We ran DFT (PBEsol) on Co3Ge2S2 in R-3m and found that its computed band gap is 0.0 eV.
When ZrN in P6_3/mmc ((0001) plane strained biaxially by -1.5%) is calculated with DFT (PBEsol), the lowest optical phonon at the zone centre (negative if imaginary) is 189.2 cm⁻¹.
We ran DFT (PBEsol) on B2 PdMn in Pm-3m (+2% axial strain along [001] at fixed cross-section) and found that its net moment is 0.0 μB per atom.
When TaBiSr2O6 in P4/mmm is calculated with SevenNet-0 (machine-learned potential) (remark: without LO-TO splitting), the top optical phonon is 730 cm⁻¹.
When rock-salt YS in Fm-3m is calculated with DFT (PBEsol), the density of states within about 0.2 eV of the Fermi level is 0.432 states/eV per atom and the mean Fermi velocity is 9.162 10⁵ m/s.
We ran LAK on YGdN2 in P4/mmm and found that its net moment is 1.8 μB per atom.
When Au2AgLiBr8 in P-1 is calculated with SevenNet-0+D3(BJ) (machine-learned potential), the shear modulus (Hill average) is 5.34 GPa and the Young's modulus (Hill average) is 14.62 GPa.
When GeSiO4 in Cmmm is calculated with PW91, the energy of formation is -2.1 eV per atom.
When ZrPtS4 in P2/m (+3% uniaxial strain along [001]) is calculated with MACE-MPA-0+D3(BJ) (machine-learned potential), the volume is 21 Å³ per atom.
We ran DFT (PBEsol) on a sheet of CoCl2 and found that its largest spin moment on one atom is 2.472 μB.
We ran DFT-LDA on Sn3S4Se2 in P-3m1 (ε_biax = +1.5% in the (0001) plane, all other strains zero) and found that its computed band gap is 0.7 eV.
When YAlO3 in Pnma is calculated with DFT (PBEsol), the density is 5.355 g/cm³, the mean distance to the nearest neighbour is 1.973 Å, the lattice constant a is 5.344 Å, the lattice constant b is 7.370 Å, the lattice constant c is 5.161 Å and the shortest distance from Al to another atom is 1.904 Å. When it is measured, the density is 5.37 g/cm³ (perovskite, single crystal) and a = 3.68 Å (perovskite, pseudocubic one-formula cell, on the paper's own axes).
When SiGeC2 in P-6m2 is calculated with HSE06 hybrid DFT, the computed smallest direct gap is 2.129 eV.
We ran LDA+U on PbMnF6 in P4/mmm and found that its net moment is 0.5 μB per atom.
When CdPbS2O6 in Pm is calculated with HSE06@PBE, the computed smallest direct gap is 4.594 eV.
When AuCuSn2 in P-31m (+2.4% uniaxial strain along [1-100], other dimensions held) is calculated with DFT (PBEsol), the density of states within about 0.4 eV of the Fermi level is 0.356 states/eV per atom, the energy relative to the unstrained cell is 4.239 meV/atom and the uniaxial stress, positive in tension is 2.848 GPa.
We ran PET-OMAD-S (machine-learned potential) on Al4NiPt3 in R3 ((0001) plane strained biaxially by -0.5%) and found that its volume is 14 Å³ per atom.
We ran DFT (PBEsol) on Al3Ta2Sc2 in P6/mmm and found that its energy of formation is -0.3 eV per atom.
When PbF4 in I4/mmm (at 4 GPa) is calculated with PBE+D3(BJ), the lattice constant a is 4.274 Å, the lattice constant c is 7.507 Å, the density is 6.857 g/cm³, the mean distance to the nearest neighbour is 2.043 Å, the longest distance from F to its first shell of neighbours is 2.137 Å and the change in volume is -11.04 %. In the lab, PbF4 (I4/mmm) at ambient pressure shows a = 4.254 Å (powder, Guinier-de Wolff X-ray diffraction) and a density of 6.7 g/cm³ (293 K).
When Sc2InGaN4 in C2 is calculated with DFT (PBE), the volume is 12 Å³ per atom.
When Hg2SSe in P-4m2 (ε_biax = +1% in the (001) plane, all other strains zero) is calculated with Stillinger-Weber (force field), the energy relative to the unstrained cell is 2.104 meV/atom and the mean in-plane stress, positive in tension is 1.248 GPa.
We ran DFT (PBEsol) on TaRuIrCo in Pmmm (+0.8% uniaxial strain along [100]) and found that its volume is 14 Å³ per atom.
We ran GFN1-xTB (tight binding) on rock-salt InN and found that its shear modulus (Hill average) is 73.59 GPa, its Young's modulus (Hill average) is 185.1 GPa, its energy relative to the wurtzite structure is 126.1 meV/atom, its Poisson's ratio (Hill average) is 0.257, its longitudinal speed of sound in a polycrystal is 5.492 km/s and its transverse speed of sound in a polycrystal is 3.140 km/s.
We ran MACE-MPA-0 (machine-learned potential) on GaInBN3 in Cm and found that its lowest optical phonon at the zone centre (negative if imaginary) is -322.5 cm⁻¹.